DFT results

According to r2SCAN, Zr3CrN6 in Cmc21 has an average volume per atom of 11.9 Å³ per atom.

At the r2SCAN level, Hf3GeO2(AsO4)4 in Cm shows an average volume per atom of 13.3 Å³ per atom.

According to r2SCAN, Sc2MgO4 in Fd-3m has an average volume per atom of 11.9 Å³ per atom.

According to r2SCAN, Mn5Al8 in I-43m has an average volume per atom of 14.2 Å³ per atom.

At the r2SCAN level, Al2Mg2SrN4 in P4/m shows an average volume per atom of 12.3 Å³ per atom.

At the r²SCAN+U level, TiBO3 in C2/c shows an average volume per atom of 9.5 Å³ per atom. In experiments on TiBO3 (R-3c), the volume is 9.42 Å³/atom (diffraction).

At the r2SCAN level, Ir4Pb4O13 in F-43m shows an average volume per atom of 12.9 Å³ per atom.

According to r²SCANh, TaTlF6 in R-3 has an average volume per atom of 16.3 Å³ per atom.

According to HSE06, Cu2InBS4 in I-4 has an average volume per atom of 17.7 Å³ per atom.

At the r2SCAN level, Ta2Sc7CaC6Cl6 in C2/m shows an average volume per atom of 16.3 Å³ per atom.

According to r²SCAN+U, Ni3Mg10O16 in C2/m has an average volume per atom of 9.8 Å³ per atom.

According to r²SCAN+rVV10, SnC2O4 in C2/c has an average volume per atom of 13.3 Å³ per atom.

At the r2SCAN level, VCu2CsSe4 in Ama2 shows an average volume per atom of 26.9 Å³ per atom.

At the r2SCAN level, CsCl-type PdMg shows an average volume per atom of 15.7 Å³ per atom. As measured, it has a volume of 15.78 Å³/atom (diffraction).

According to r2SCAN, Nb3BiO9 in P21 (nonmagnetic calculation) has an average volume per atom of 13.1 Å³ per atom.

At the r2SCAN level, Na3Li8Ti19WB48 in P6/mmm shows an average volume per atom of 10.2 Å³ per atom.

According to r²SCANh, AgPtO(AsO4) in C2/c has an average volume per atom of 12.3 Å³ per atom.

At the r2SCAN level, AlRuLu in Cmcm shows an average volume per atom of 17.5 Å³ per atom.

According to r2SCAN, Ga3ZnHf2 in Cmmm has an average volume per atom of 17.0 Å³ per atom.

According to r2SCAN, SnO2 in Pnma has an average volume per atom of 13.2 Å³ per atom. In experiments on SnO2 (P42/mnm), the volume is 11.92 Å³/atom (diffraction).

According to r2SCAN, rocksalt-derived NbMg2N3 in C2/m has an average volume per atom of 10.4 Å³ per atom.

At the r2SCAN level, ZnNdPO in P4/nmm shows an average volume per atom of 17.6 Å³ per atom.

According to r²SCAN+rVV10, Mg3Sc3Na2B10 in P3m1 has an average volume per atom of 12.5 Å³ per atom.

At the HSEsol level, BiTeOF7 in P-1 shows an average volume per atom of 17.3 Å³ per atom.